DFT results

* AgGaSeTe (space group P4/mmm): DFT-r2SCAN near-Fermi-level density of states (DOS, window half-width ≈ 0.2 eV) 0.399 states/eV per atom, average Fermi velocity 8.419 10⁵ m/s
* intermetallic Ni₃Ag₃Sn₂ (space group R3m, #160): DFT-r2SCAN near-Fermi-level density of states (DOS, window half-width ≈ 0.2 eV) 0.517 states/eV per atom
* intermetallic TaNbCo₆ (space group P4/mmm, #123), +3% uniaxial deformation along [001]: WC near-Fermi-level density of states (DOS, window half-width ≈ 0.2 eV) 1.012 states/eV per atom
* Ta₂Nb₄CN₂ (space group C2, #5), -0.5% uniaxial deformation along [001]: DFT-PBEsol near-Fermi-level density of states (DOS, window half-width ≈ 0.2 eV) 0.320 states/eV per atom, strain energy per atom 0.408 meV per atom, axial stress under uniaxial loading (tensile positive) -1.913 GPa
* intermetallic IrRhAl₂ (space group P4/mmm, #123): DFT-PBEsol near-Fermi-level density of states (DOS, window half-width ≈ 0.2 eV) 0.297 states/eV per atom, average Fermi velocity 4.528 10⁵ m/s, ħω_p (directional average) 4.625 eV, unscreened plasma energy in the basal plane 4.623 eV, bare c-axis plasma frequency ωp,c 4.627 eV, directionally averaged resistivity–mean free path product 17.59 10⁻¹⁶ Ω m²
* intermetallic NiMo₂ (space group Fm3̄m, #225): SCAN near-Fermi-level density of states (DOS, window half-width ≈ 0.2 eV) 1.247 states/eV per atom
* Mo3Ag (space group P2/m), -1.5% uniaxial strain along [100]: DFT (LDA) near-Fermi-level density of states (DOS, window half-width ≈ 0.2 eV) 0.723 states/eV per atom, strain energy per atom 1.520 meV per atom, axial stress under uniaxial loading (tensile positive) -2.230 GPa
* ruthenium zirconium titanium nitride RuZrTiN₃ (space group P3m1, #156), in the HfZrTiN₃ lattice: DFT-PBEsol near-Fermi-level density of states (DOS, window half-width ≈ 0.2 eV) 0.487 states/eV per atom
* bismuth titanium oxide BiTiO₃ (space group R3̄c, #167): DFT-r2SCAN near-Fermi-level density of states (DOS, window half-width ≈ 0.2 eV) 0.388 states/eV per atom
* bcc chromium: DFT-r2SCAN near-Fermi-level density of states (DOS, window half-width ≈ 0.2 eV) 0.614 states/eV per atom, average Fermi velocity 5.709 10⁵ m/s, shear modulus (VRH average) 131.9 GPa, Hill-averaged Young's modulus 342.9 GPa, single-crystal elastic constant C11 554.7 GPa, single-crystal elastic constant C12 150.1 GPa; vs experiment: shear modulus = 115 GPa (293 K, isotropic aggregate), Young's modulus = 279.1 GPa (isotropic), C11 = 350 GPa (single crystal, 300 K), C12 = 68 GPa (cubic, single crystal, 298 K, adiabatic)
* HfZrSiTa (space group Pm, #6): DFT-PBEsol near-Fermi-level density of states (DOS, window half-width ≈ 0.2 eV) 0.896 states/eV per atom
* palladium selenide Pd₄Se (space group P4̄2₁c, #114), +1% uniaxial deformation along [001]: rSCAN near-Fermi-level density of states (DOS, window half-width ≈ 0.2 eV) 0.463 states/eV per atom
* intermetallic AlCu (space group Pm3̄m, #221), 8 GPa: DFT-PBE near-Fermi-level density of states (DOS, window half-width ≈ 0.2 eV) 0.308 states/eV per atom
* molybdenum zirconium nitride MoZrN₂ (space group P4/mmm, #123), in the HfZrN₂ lattice: vdW-DF-C09 near-Fermi-level density of states (DOS, window half-width ≈ 0.2 eV) 0.748 states/eV per atom, average Fermi velocity 4.551 10⁵ m/s
* niobium molybdenum nitride NbMoN₂ (space group P6̄m2, #187): r²SCAN+rVV10 near-Fermi-level density of states (DOS, window half-width ≈ 0.2 eV) 0.436 states/eV per atom, average Fermi velocity 4.952 10⁵ m/s
* PdNi₃SiGe₃ (space group Pm, #6): DFT-PBEsol near-Fermi-level density of states (DOS, window half-width ≈ 0.2 eV) 0.308 states/eV per atom
* intermetallic Ag₆InSn (space group P4/mmm, #123), +1.5% equibiaxial strain in (001): DFT-PBEsol (remark: doubtful) near-Fermi-level density of states (DOS, window half-width ≈ 0.2 eV) 0.328 states/eV per atom
* yttrium lithium silicide YLiSi (space group P6̄2m, #189), -3.6% equibiaxial strain in (0001): DFT-PBEsol (remark: doubtful) near-Fermi-level density of states (DOS, window half-width ≈ 0.2 eV) 0.117 states/eV per atom
* tungsten tin oxide WSnO₄ (space group P4/mmm, #123), ε_biax = +2.4% in the (110) plane, all other strains zero: DFT-PBE near-Fermi-level density of states (DOS, window half-width ≈ 0.2 eV) 0.641 states/eV per atom, mean in-plane normal stress in the tension-positive convention 11.61 GPa
* intermetallic IrCo₂ (space group I4/mcm, #140): DFT-PBEsol (remark: doubtful) near-Fermi-level density of states (DOS, window half-width ≈ 0.2 eV) 1.445 states/eV per atom
* NbO2 (space group P42/mnm), on the lattice of VO2: DFT-PBE near-Fermi-level density of states (DOS, window half-width ≈ 0.2 eV) 0.517 states/eV per atom
* WMoP₂Br₂ (space group P6̄m2, #187), 0.5 GPa: DFT (LDA) near-Fermi-level density of states (DOS, window half-width ≈ 0.2 eV) 0.951 states/eV per atom
* indium aluminum oxide InAlO₃ (space group Pm3̄m, #221), in the YAlO₃ lattice: PW91 near-Fermi-level density of states (DOS, window half-width ≈ 0.2 eV) 0.266 states/eV per atom
* SnMoS₂Se₂ (space group P3m1, #156), -0.8% equibiaxial strain in (0001): PBE+D3(BJ) near-Fermi-level density of states (DOS, window half-width ≈ 0.2 eV) 0.263 states/eV per atom
* titanium molybdenum telluride TiMoTe₄, sheet: LDA (VWN) near-Fermi-level density of states (DOS, window half-width ≈ 0.2 eV) 0.650 states/eV per atom
* NbSiC₂ (space group P6₃mc, #186): DFT-r2SCAN near-Fermi-level density of states (DOS, window half-width ≈ 0.2 eV) 0.418 states/eV per atom
* tungsten manganese boride W₃Mn₃B₄ (space group Amm2, #38), +3% uniaxial deformation along [001]: optB86b-vdW near-Fermi-level density of states (DOS, window half-width ≈ 0.2 eV) 0.576 states/eV per atom, spin polarization around the Fermi energy 16.74 %, largest atomic spin magnetic moment 1.966 μB
* silver nickel oxide AgNiO₄ (space group Amm2, #38): DFT-PBE near-Fermi-level density of states (DOS, window half-width ≈ 0.2 eV) 0.563 states/eV per atom
* palladium nickel germanide PdNiGe₂ (space group Pmn2₁, #31), +2.4% uniaxial deformation along [010]: DFT-PBE near-Fermi-level density of states (DOS, window half-width ≈ 0.2 eV) 0.315 states/eV per atom
* TaPtS₃Se, sheet, biaxially strained in plane by -1%: DFT-PBE near-Fermi-level density of states (DOS, window half-width ≈ 0.2 eV) 0.607 states/eV per atom
* intermetallic Mo₂PtNi (space group Pmmm, #47): LDA (VWN) near-Fermi-level density of states (DOS, window half-width ≈ 0.2 eV) 0.817 states/eV per atom, average Fermi velocity 3.569 10⁵ m/s
* calcium lanthanum tantalum oxide CaLaTa₂O₆ (space group Fm3̄m, #225): DFT-r2SCAN near-Fermi-level density of states (DOS, window half-width ≈ 0.2 eV) 0.333 states/eV per atom